Calculated properties

Q: What does r²SCAN give for cubic perovskite BaTiO₃ (pressure: 4 GPa, input structure: I4/mcm)?
A: The cell volume per atom is 12 A^3/atom.
When BaTiO3 (Pm-3m) at ambient pressure is measured, the volume is 12.86 Å³/atom (diffraction).

Q: What does GGA-PBE give for HfTi5Si6 (Pmmm) (at 20 GPa)?
A: The density of electronic states g(E) within roughly 0.4 eV on either side of the Fermi level is 0.507 states/eV per atom.

Task: estimate the HSE06@PBE result for LiS₂O₂Cl (#44).
Answer: theoretical Eg (direct) 3.498 eV

Task: estimate the GGA-PBE result for Zn2SeTe (P3m1).
Answer: cell volume per atom 27 A^3/atom

Q: What does GGA-PBE give for RhCoAs (#62) (uniaxial [010] strain of +3.6%)?
A: The cell volume per atom is 13 A^3/atom.
As measured, unstrained RhCoAs (Pnma) has a volume of 12.99 Å³/atom (diffraction).

Task: estimate the r²SCAN result for Ta4AlC3 (P63/mmc).
Answer: density ρ 12.76 g/cm³, nearest-neighbor distance averaged over all atoms 2.277 Å, cell length a 3.129 Å, cell parameter along the c axis 24.16 Å and average distance from the Ta site to the atoms in its nearest-neighbour shell 2.209 Å
In the lab, it shows a density of 13.2 g/cm³ (β, 413 MAX phase) and a = 3.09, c = 23.7 Å (β).

Task: estimate the r2SCAN+rVV10 result for Pb₃Zr₂TiO₉ (#38) (-3% (100) biaxial strain).
Answer: theoretical Eg (direct) 3.090 eV

Q: What does revPBE give for TaNb₃P₄ (#44)?
A: The E_form is -1.0 eV/atom.

Q: What does MACE-MPA-0 (machine-learned potential) give for MgCdZn₄O₆ (#156) (uniaxial [11̄00] strain of +1%)?
A: The cell volume per atom is 13 A^3/atom.

Task: estimate the MACE-MPA-0 (machine-learned potential) result for PtCoGeSi (Pmn21) (remark: without LO-TO splitting).
Answer: highest optical phonon frequency at Γ 413 cm⁻¹

Task: estimate the GGA-PBEsol result for YLuTa₂O₈ (#3).
Answer: bulk modulus B0 153 GPa

Q: What does SevenNet-0 (machine-learned potential) give for CdZnSnO₄ (#74)?
A: The bulk modulus B0 is 124 GPa.

Q: What does PBE+D3(BJ) give for WTaS₂Se₂ (#187)?
A: The E_form is -0.8 eV/atom.

Q: What does GGA-PBE give for a sheet of MnBi2Te4?
A: The conduction band minimum below the vacuum level is 4.1 eV.

Task: estimate the GGA-PBE result for Heusler TaRu2Al (Fm-3m) (at 5 GPa) (remark: without LO-TO splitting).
Answer: highest optical phonon frequency at Γ 306 cm⁻¹

Task: estimate the rev-vdW-DF2 result for HgGeS₂ (#187) (remark: doubtful: the cell's symmetry or starting geometry may have kept it from a lower structure).
Answer: cell volume per atom 27 A^3/atom

Q: What does GGA-PBEsol give for Ba3ZrTi2Se9 (P4mm) (+1.2% biaxial strain in the (100) plane)?
A: The cell parameter along the c axis is 15.41 Å, the density ρ is 5.517 g/cm³, the nearest-neighbor distance averaged over all atoms is 2.679 Å, the minimum distance from Zr to its nearest neighbors is 2.520 Å, the longest center-to-vertex distance in the Zr coordination polyhedron is 2.838 Å and the (100) out-of-plane strain is -1.505 %.

Task: estimate the CHGNet 0.3.0 (machine-learned potential) result for NbV₃O₈ (#65).
Answer: lowest zone-center optical phonon frequency (negative if imaginary) -68.74 cm⁻¹

Q: What does GGA-PBE give for Hf₂Zr₂TiN₅ (#107)?
A: The theoretical energy gap is 0.0 eV.

Q: What does PBE+U give for Li₄Cu₃FeF₁₂ (#2)?
A: The maximum atom-resolved spin moment is 4.410 Bohr magnetons.

Q: What does MACE-MPA-0 (machine-learned potential) give for Ga2NSb (P3m1)?
A: The cell volume per atom is 19 A^3/atom.

Q: What does DFT-LDA give for GaAlB₂N₄ (#187) (at a pressure of 4 GPa)?
A: The theoretical energy gap is 2.3 eV.

Q: What does r²SCAN give for CsNaNb₂O₆ (#123) (remark: doubtful)?
A: The hole effective mass (harmonic mean over directions) is 0.997 m_0.

Q: What does r²SCAN give for Li₂AgIn (#225)?
A: The cell volume per atom is 17 A^3/atom.
Experimentally, Li2AgIn (F-43m) has a volume of 17.74 Å³/atom (diffraction).